Simulation summary

Pb₄TeSe₃ [Pm-3m], ε = -3.6% along [111], all other strain components zero; GGA-PBEsol; calculated band gap 0.00 eV
Ge₅Si₃ [Pmm2], ε_[100] = +0.75%, uniaxial; HSE06@PBE; calculated band gap 0.96 eV
CsTlPb₂F₆ [R3]; WC; calculated band gap 3.44 eV
GeTiSe₄ [Cmmm]; LAK; calculated band gap 0.00 eV
Nb2CSi [Pmmn]; MS2; calculated band gap 0.00 eV
Al₃As₂Sb [P3m1], +0.5% (0001) biaxial strain; GGA-PBEsol; calculated band gap 0.32 eV
fluorite-type Al₂Cu [Fm-3m], +1% (111) biaxial strain; SCAN; calculated band gap 0.00 eV; vs measured: unstrained Al2Cu (Al2Cu type, I4/mcm): band gap = 0 eV (a metal, no gap)
AuAgPb₃ [C2], ε_[001] = -3%, uniaxial; GGA-PBE; calculated band gap 0.00 eV
YSc4GaN6 [Cm], +1% biaxial strain in the (100) plane, other dimensions held; mBJ; calculated band gap 1.46 eV
PbGeSi₁₄ [P-42m], ε = +1.6% along [001], all other strain components zero; optB86b-vdW (remark: doubtful: the gap is so narrow that the bands may be crossed or inverted); calculated band gap 0.07 eV
ScPb₂NbO₆ [Amm2]; HSEsol; calculated band gap 3.79 eV; vs measured: ScPb2NbO6 (alloy, Pm-3m): band gap = 3.2 eV (optical absorption edge)
In₄O₄SeS [P-6m2], +1% (0001) biaxial strain; r²SCAN+rVV10; calculated band gap 0.00 eV
BeSiCS, 2D sheet; HSE; calculated band gap 1.19 eV
Ca₃SiSe [P3m1]; HSE06+D3(BJ)-ATM; calculated band gap 1.45 eV
AuCu₂Sn [Amm2], -0.5% (001) biaxial strain; DFT-LDA; calculated band gap 0.00 eV
Ba₂SrSn₃O₉ [Cmmm]; GGA-PBE (remark: doubtful: the gap is so narrow that the bands may be crossed or inverted); calculated band gap 0.06 eV
SnSSe, sheet; HSEsol; calculated band gap 0.75 eV
GeSSe, sheet; revPBE; calculated band gap 0.19 eV
Zr₂WMoN₄ [Cm], -1% (001) biaxial strain; GGA-PBEsol; calculated band gap 0.00 eV
Sb4STe5 [Pm]; r²SCAN+D4; calculated band gap 0.16 eV
K₂PdAgF₆ [Fm-3m]; vdW-DF-cx; calculated band gap 0.00 eV
MgZnO₂ [P3m1], ordered P3m1 structure with 50% unlike-atom pairs; HSE06@PBE; calculated band gap 3.59 eV; vs measured: MgZnO2 (alloy, P63mc): band gap = 4.5 eV (film)
Ge2SbGaTe5 [P3m1], at 3 GPa; DFT-LDA; calculated band gap 0.00 eV
LiC [Immm]; PBEsol0; calculated band gap 5.33 eV
zircon-type lutetium orthovanadate, ε_[001] = +3%, uniaxial; GGA-PBE; calculated band gap 2.82 eV; vs measured: unstrained LuVO4 (I41/amd): band gap = 3.87 eV (luminescence excitation spectra)
InGaPAs [Pmm2]; rSCAN; calculated band gap 0.48 eV
Cr2HfCN2 [I4/mmm]; GGA-PBE (remark: not the ground state); calculated band gap 0.00 eV
Nb₂W₂S₇Se [Pm], ε_[100] = -1.2%, uniaxial; GFN1-xTB (tight binding); calculated band gap 0.00 eV
Hf₄ZrO₁₀ [C2/m], external pressure of 10 GPa; HSE06@PBE; calculated band gap 5.71 eV
GeSn₄S₂Te₃ [I4mm]; LAK (remark: doubtful: the gap is so narrow that the bands may be crossed or inverted); calculated band gap 0.13 eV
BiSbTe₃, 2D sheet; HSE; calculated band gap 1.13 eV
MnP-type iron arsenide, strained +1.2% in shear between [001] and [100]; GGA-PBE; calculated band gap 0.00 eV; vs measured: unstrained FeAs (Pnma): band gap = 0 eV (metallic, no gap)